We ran M08-SO on Cu4P3S4 [No. 2] (in the unit cell of Cu4P3Se4) and found that its theoretical smallest direct gap is 4.785 eV.
When L12 VRh3 (biaxial ε_∥ = -0.8%, (001) plane) is calculated with r2SCAN, the volume is 13.4 Å³/atom. In the lab, unstrained VRh3 (Pm-3m) shows a volume of 13.55 Å³/atom (diffraction).
When PtNi3Si2 [No. 187] (external pressure of 4.5 GPa) is calculated with r2SCAN, the volume is 11.7 Å³/atom.
We ran mTASK on In4Cd3 [No. 166] (external pressure of 1.5 GPa) and found that its density of states within about 0.2 eV of the Fermi level is 0.359 states/eV per atom.
We ran PET-OMat-S (machine-learned potential) on Au2Cu2SnBi [No. 63] and found that its shear modulus (Hill average) is 23.09 GPa, its Young's modulus (Hill average) is 63.74 GPa, its highest zone-centre vibration of the computed cell is 194.3 cm⁻¹, its energy relative to the I4mm order is -2.498 meV/atom, its Poisson's ratio (Hill average) is 0.380 and its longitudinal speed of sound in a polycrystal is 3.164 km/s.
When Ti3HfCN3 [No. 123] is calculated with PET-OMat-S (machine-learned potential) (remark: without LO-TO splitting), the highest zone-center phonon frequency is 701 cm-1.
We ran HSE06+D3 on tetragonal CHN (external pressure of 1 GPa) and found that its theoretical band gap is 8.14 eV.
When Ti4Al3 [P6/mmm] (+2% uniaxial strain along [11-20], other dimensions held) is calculated with r2SCAN, the mean distance to the nearest neighbour is 2.582 Å, the shortest distance from Ti to its first shell of neighbours is 2.274 Å and the longest distance from Ti to its first shell of neighbours is 3.228 Å.